At the DFT-LDA level, neutral In_As (next to 3 Ga and 1 In) in Ga₂InAs₂Sb (P3m1) (24 atoms per supercell) shows a N(E) within ~0.4 eV of E_F of 0.225 states/eV per atom.
According to DFT (PBE), the (112̄0) surface plane of ordered In₀.₅Sc₀.₅N (P3m1) (3.5 Å thin film) (remark: doubtful: it includes the strain energy of another functional's geometry) has a γ_surf of 1.37 J m-2.
According to PBE+D3(BJ), a sheet of VCl3 (R-3) (1 layer) has a cleaving energy of 0.23 J m-2.
At the r²SCAN+D4 level, a 2D form of Bi₂Te₃ (R3̄m) (number of layers: 1) shows an electron affinity χ of 4.23 eV. Experiment gives Bi2Te3 (R-3m) an electron affinity of 5.2 eV.
At the DFT (PBE) level, the (110) surface of PtPdCo2 (Pmmm) (8.7 Å film) shows a net magnetization of 1.16 μ_B/atom.
At the r2SCAN meta-GGA level, Zn substituting for Ga (site 2 of 2) in GaAl2N3 (Cm) (1 in 6) (remark: doubtful) shows a net spin magnetisation per cell of 1 μB and a largest on-site spin moment of 0.161 μB.
At the DFT-LDA level, B_Be in alpha-BeI₂ (Ibam) (25% B doping) shows a calculated largest energy gap near the Fermi level of 1.993 eV and a calculated energy of the lowest unoccupied state relative to the highest occupied state of 0.000 eV.
According to DFT (PBEsol), neutral Si_Fe in Co₂FeSi (Fm3̄m) (32 atoms per supercell) has a mean outward NN displacement Δr around the defect of -0.049 angstrom and a displacement d_max of the most displaced host atom of 0.049 angstrom.
According to DFT (PBEsol), the (101̄0) surface plane of Al₅Mo (P6₃22) (12.7 Å thin film) has a γ_surf of 2.10 J m-2.
According to DFT-LDA, the (100) surface plane of Ga₃As₂Bi (I4̄m2) (8.5 Å thin film) (remark: doubtful: it includes the strain energy of another functional's geometry) has a γ_surf of 0.62 J m-2.
At the WC level, Pb_Sn in A15 SnV₃ (25% Pb doping) (remark: doubtful) shows a N(E) within ~0.4 eV of E_F of 1.215 states/eV per atom.
At the DFT (PBE) level, RbAlO2 (Pna21) shows an average volume per atom of 16.1 A^3/atom. In experiments on RbAlO2 (Fd-3m), the volume is 15.47 Å³/atom (diffraction).
At the DFT (PBEsol) level, the (110) surface plane of PbGeSSe (Pmn2₁) (7.6 Å thin film) shows a ⟨d_NN⟩ of 2.608 angstrom, an extent of the slab's atomic coordinates along the surface normal of 6.871 angstrom and a shortest interatomic distance of 2.510 angstrom.
According to WC, Ga₂Se₃ (R3̄c) has an electronic density of states at the Fermi level N(E_F) of 0.020 states/eV per atom.
At the DFT (PBEsol) level, Ni₃CoHf₂Si₄ (Cm) shows an electronic density of states at the Fermi level N(E_F) of 0.716 states/eV per atom.
At the DFT (PBE) level, Li_Cd in pyrochlore Ta₂Cd₂O₇ (1 in every 8 substituted) (remark: doubtful: it includes the strain energy of another functional's geometry) shows a substitution energy E_sub of 0.53 eV.
According to r²SCAN+D3(BJ), As_S (site 3 of 3) in ordered HfS₁.₅Se₀.₅ (P3m1) (1 in every 12 substituted) has a calculated energy of the lowest unoccupied state relative to the highest occupied state of 0.000 eV.
According to DFT (PBEsol), the (101̄0) surface plane of ZrN (P6₃/mmc) (5.5 Å thin film) has a N(E) within ~0.2 eV of E_F of 0.436 states/eV per atom.
At the rev-vdW-DF2 level, a film, in (110) orientation, of AlIr (approximately 11 Å thick, with Pt on the outermost Al sites) shows a N(E) within ~0.2 eV of E_F of 0.556 states/eV per atom.
At the DFT (PBEsol) level, the (100) surface of RuB2 (Pmmn) (5.7 Å film) shows a γ_surf of 2.88 J m-2.
At the DFT (PBE) level, CuCo (P6̄m2) shows a lattice parameter a of 2.503 angstrom, a cell length c of 4.260 angstrom, a crystal density of 8.797 g/cm^3, a ⟨d_NN⟩ of 2.503 angstrom and a shortest interatomic distance of 2.503 angstrom.
At the r2SCAN meta-GGA level, a neutral Ga vacancy (site 1 of 5) in In3Ga5N8 (P3m1) (48-atom cell) shows a mean outward NN displacement Δr around the defect of 0.318 angstrom and a displacement d_max of the most displaced host atom of 0.352 angstrom.
According to PW91, the (110) surface plane of B2 AlNi (Pm3̄m) (18.2 Å thin film) has a N(E) within ~0.2 eV of E_F of 0.465 states/eV per atom.
According to PET-OMat-S+D3(BJ) (machine-learned potential), N_S (site 4 of 5) in ordered WS₁.₂₅Se₀.₇₅ (P3m1) (1 in every 15 substituted) has a substitution energy E_sub of 1.89 eV.